DFT results

PBEsol run on AlCdCuS3 [Cm], neutral vacancy on the Cd sublattice, pure-element reservoirs, 36-atom supercell finished: energy of formation = 2.05 eV
LDA run on Pt3RhCa2 [R-3m] finished: electronic DOS in a window of about ±0.4 eV centered on the Fermi energy = 0.537 states/eV per atom
PBEsol run on YGeS(100) surface [I4/mmm], 3.7-Å-thick slab finished: E_vac − EF = 4.53 eV
vdW-DF-cx run on ReWS4 [Pmmn], 2D sheet, 3 ML finished: electronic DOS in a window of about ±0.2 eV centered on the Fermi energy = 0.481 states/eV per atom
HSE06 run on SrIr2Si2 [P4/nmm], (100) surface, 8.3 Å film finished: E_vac − EF = 3.66 eV
r2SCAN run on PtB2 [Pmmn] finished: cell volume per atom = 10.0 Å³/atom
r2SCAN run on Ga4In3PAs6 [P1], neutral Ga-on-In antisite defect (next to 3 As and 1 P), pure-element reservoirs, 28-atom supercell finished: energy of formation = -0.17 eV
HSE06 run on tetragonal TiSrO3 finished: computed largest energy gap near the Fermi level = 3.366 eV, computed occupied-unoccupied gap = 3.366 eV [expt.: band gap = 3.26 eV (perovskite, single crystal, 3 K, optical absorption)]
optB88-vdW run on AuRb2Cl [R-3m] finished: computed lowest direct band-gap energy E_dir = 3.062 eV
r2SCAN run on TiBaAs2O8 [P-3] finished: energy at which optical absorption first reaches 10 per micrometre = 3.802 eV, reflectance at 589 nm = 11.54 %, n(589 nm) = 2.029, 589 nm extinction coefficient = 0.000, n(193 nm) = 2.178, 193 nm extinction coefficient = 0.771
optB88-vdW run on ScGeBiTe4 [R3m] (remark: doubtful: it includes the strain energy of another functional's geometry) finished: formation energy from the elements = -0.56 eV/atom
r2SCAN run on InZnSr4 [P4/mmm] finished: electronic DOS in a window of about ±0.4 eV centered on the Fermi energy = 0.756 states/eV per atom
r2SCAN run on InSc4Se6 [P21/m] finished: electronic DOS in a window of about ±0.4 eV centered on the Fermi energy = 0.302 states/eV per atom
r2SCAN+rVV10 run on cotunnite HfO2 [Pnma], (010) surface, 9.9 Å film finished: EA = 3.18 eV [expt.: HfO2 (phase not stated): electron affinity = 2.7 eV]
HSE12 run on PtS2, 2D sheet finished: computed largest energy gap near the Fermi level = 3.072 eV, computed occupied-unoccupied gap = 3.072 eV
LDA run on BiSb2Te3 [P-3m1], neutral vacancy on the Te sublattice (next to 3 Bi and 3 Sb), pure-element reservoirs, 48-atom supercell (remark: doubtful: it includes the strain energy of another functional's geometry) finished: energy of formation = 2.23 eV
r2SCAN run on GaAuCa2(110) surface [Fm-3m], 7.6-Å-thick slab finished: E_vac − EF = 3.30 eV
HSE06 run on CdGeBr4 [C2/m], 2D sheet, 2 ML finished: IP = 7.00 eV
HSE12s run on TiZr2C2(010) surface [C2/m], 4.7-Å-thick slab finished: E_vac − EF = 3.50 eV
DD-r2SCANH run on Be2Cl3I [Cm], neutral vacancy on the Be sublattice, 36 atoms/cell finished: computed occupied-unoccupied gap = 4.706 eV
PBEsol run on βII-FeLi2SiO4, Cu-on-Fe substitution, 1 out of 4 finished: ΔE_sub = -0.09 eV
r2SCAN run on Pd4RhFe4 [I4/mmm] finished: formation energy from the elements = -0.09 eV/atom
r2SCAN run on Sn2Ge3SiN8 [Imm2], Bi-on-Ge substitution (4-fold site), 1 out of 6 finished: computed occupied-unoccupied gap = 0.000 eV
LDA run on Zn3S2Te [P3m1] finished: formation energy from the elements = -0.70 eV/atom